Computed values

Ba5Ta2O10 [Cmc21, orthorhombic] was studied in DFT-r2SCAN, where its volume equals 17.2 Å³/atom. Within DFT-r2SCAN, Nb2SbO7F [Cmmm, orthorhombic] is found to have a volume of 12.0 Å³/atom. KSbS2 [C2/c, monoclinic] was studied in r²SCAN+rVV10, where its volume equals 28.6 Å³/atom. Tl2SnS3 [C2/m] was studied in r²SCAN+rVV10, where its volume equals 27.1 Å³/atom. Measurements on it find a volume of 27.15 Å³/atom (diffraction). Within DFT-r2SCAN, AgScSnS4 [Imma, orthorhombic] is found to have a volume of 22.3 Å³/atom. Within DFT-r2SCAN, Sc8Te3 [C2/m, monoclinic] is found to have a volume of 24.1 Å³/atom. Within r²SCAN+U, tetragonal Pr2NiO4 [I4/mmm, tetragonal] is found to have a volume of 13.2 Å³/atom. When Pr2NiO4 (Cmce) is measured, the volume is 13.16 Å³/atom (diffraction). Within DFT-r2SCAN, Ba3In2(PO4)4 [P21/c, monoclinic] is found to have a volume of 14.2 Å³/atom. Within DFT-r2SCAN, Ba3Ho2Cu2PtO10 [C2/m] is found to have a volume of 14.3 Å³/atom. Within DFT-r2SCAN, CaRh2P2 [I4/mmm] is found to have a volume of 15.6 Å³/atom. YWO4 [C2] was studied in r²SCAN+U, where its volume equals 12.2 Å³/atom. silver aluminum selenide (AgAlSe2) [P42/m, tetragonal] was studied in r²SCAN+rVV10, where its volume equals 28.2 Å³/atom. In experiments on AgAlSe2 (I-42d), the volume is 23.83 Å³/atom (diffraction).